Computed values

LaSF (P$\bar{6}$m2) / SevenNet-0 (machine-learned potential) / atomic volume: 20.3 Å³ per atom; vs observed: LaSF (P4/nmm): volume 18.96 Å³/atom (diffraction)
YNi$_2$Sb$_2$ (yttrium nickel antimonide) (P4/nmm), (100) face, slab thickness = 8.7 Å / r2SCAN / mean density of states in a window of roughly ±0.2 eV centred on E$_F$: 0.544 states/eV per atom